Calculated properties

compound  space group  system  experimental value  method  remark  CBM depth below vacuum [eV]
LuSc$_{2}$N$_{3}$(010)  Immm  film 6.9 angstroms in thickness  -  LAK  -  2.9
ordered Ga$_{0.5}$Al$_{0.5}$N  -  film, in (11$\bar{2}$0) orientation,, thickness ≈ 8 Å, B substituted for the outermost Ga  -  DFT-PBEsol  -  3.3
cubic BAs  F-43m  (110) surface, 13.5 Å film  -  PBE0@PBE  -  4.1
ZrPtGe(110)  F$\bar{4}$3m  film 8.7 angstroms in thickness  -  DFT-HSE06  -  3.8
Cd$_{3}$S$_{2}$Se(11$\bar{2}$0)  P$\bar{3}$m1  film 3.9 angstroms in thickness  -  DFT (LDA)  -  4.5
ordered W$_{0.5}$Mo$_{0.5}$O$_{3}$  Pmn2$_{1}$  2D form, 1 layer thick  -  HSE06@PBE  doubtful  6.4
gallium monoarsenide  -  film, in (10$\bar{1}$0) orientation,, thickness ≈ 10 Å, P substituted for the outermost As  -  DFT (LDA)  -  4.3
ordered Sb$_{2}$Se$_{1.5}$Te$_{1.5}$  -  2D form  -  DFT-PBE  doubtful  4.1
sodium nitrite(010)  Imm2  film 5.4 angstroms in thickness  -  DFT-r2SCAN  -  3.8
In2SeS  P63mc  sheet, 3 layers  -  HSE06@PBE  doubtful  4.8
Hf3ZrSeS7  -  sheet  -  DFT-PBEsol  -  5.2
GaAl2P3  I-4m2  (100) surface, 5.8 Å film  -  HSE06@PBE  -  4.9
boron nitride(110)  F$\bar{4}$3m  film 10.2 angstroms in thickness  BN (cubic, F-43m): electron affinity = -0.3 eV  WC  -  4.1
CaCl2-type calcium dibromide(001)  Pnnm  film 6.5 angstroms in thickness  -  PBE+D3(BJ)  -  2.0
diindium trioxide(110)  C2/m  film 6.4 angstroms in thickness  In2O3 (Ia-3): electron affinity = 4.5 eV  LAK  -  5.2
θ-Al2O3  C2/m  (100) surface, 22.9 Å film  Al2O3 (phase not stated): electron affinity = 1.92 eV  DFT-PBE  -  2.5
Bi$_{2}$OS$_{2}$  P4/nmm  2D form, 2L  -  DFT (LDA)  doubtful: the k-points may have missed a band edge, or a crossing of bands  4.6
Pb2Si3C5  C2  (100) surface, 11.2 Å film  -  HSE06@PBE  -  3.0
Sn3SeTe2  P-3m1  (11-20) surface, 4.5 Å film  -  DFT-PBE  -  3.7
gamma-indium(II) selenide  -  2D form, 1 layer thick  InSe (layered, R3m): electron affinity = 4.45 eV (few layers)  PBE+D3(BJ)  -  4.4
aluminum orthoniobate(010)  Pbcn  film 16.9 angstroms in thickness  -  HSE06@PBE  -  3.3
ordered LiCd$_{0.5}$Zn$_{0.5}$P(11$\bar{2}$0)  R3m  film 8.4 angstroms in thickness  -  WC  -  2.8
silver aluminum ditelluride(11$\bar{2}$0)  R$\bar{3}$m  film 8.2 angstroms in thickness  -  DFT-r2SCAN  -  3.3
ordered AlSe$_{0.5}$S$_{0.5}$  -  2D form  -  TPSS  -  4.0